{"formula": "Ba2GeSe4", "sg": "P21/m", "case": "+3% biaxial strain in the (100) plane, other dimensions held", "xc": "r2SCAN meta-GGA", "calculated energy band gap [eV]": 1.97}
{"formula": "molysite (Cl3Fe)", "xc": "MS2", "remark": "not the ground state", "D(E) averaged from about 0.2 eV below to about 0.2 eV above EF [states/eV per atom]": 0.662, "near-EF spin polarization [%]": -100, "largest local spin magnetic moment μ_spin [μ_B]": 0.885, "measured": "ordered moment = 4.3 μB (for Fe, 4.2 K, neutron diffraction)"}
{"formula": "Au2CaS4Si", "sg": "I222", "xc": "HSE06 hybrid DFT", "atomic volume [Å³/atom]": 24.6}
{"formula": "Mg3O6W", "sg": "R3", "xc": "MACE-MPA-0 (machine-learned potential)", "single-crystal elastic constant C44 [GPa]": 65.45, "Hill-averaged Poisson ratio": 0.276, "longitudinal sound velocity vl (polycrystalline) [km s⁻¹]": 6.713, "vt (polycrystal) [km s⁻¹]": 3.732, "Debye temperature derived from elastic moduli [K]": 555.2}